WC gives SnSiO4 in P-6m2, No. 187 an atomic volume of 22.5 A^3/atom.
PBE+U predicts that SnSrTi2O6 in P4mm, No. 99 (remark: doubtful: it relaxed to a cell whose proportions differ from the given one's by over 8%) has an atomic volume of 12.5 A^3/atom.
DFT (PBEsol) predicts that beta-La has an atomic volume of 33.7 A^3/atom. In experiments on it, the volume is 37.03 Å³/atom (diffraction).
MACE-MPA-0 (machine-learned potential) predicts that Sc2FeBiO6 in R3, No. 146 has an atomic volume of 12.8 A^3/atom.